Calculated properties

Task: estimate the DFT-r2SCAN result for Zr2V2MnAl (Cmcm).
Answer: heat of formation -0.23 eV/atom

Q: What does DFT-PBE give for CsSc(SeO₃)₂ (R-3m)?
A: The heat of formation is -1.74 eV/atom.

Task: estimate the DFT-PBEsol result for HfZrV₄ (F-43m).
Answer: heat of formation 0.04 eV/atom

Task: estimate the DFT-r2SCAN result for Li₂CuO₂ (C2/m).
Answer: heat of formation -1.51 eV/atom
In experiments on Li2CuO2 (Immm), the formation enthalpy is -778.2 kJ/mol, or -1.613 eV/atom (powder, 298 K, oxide melt drop solution calorimetry).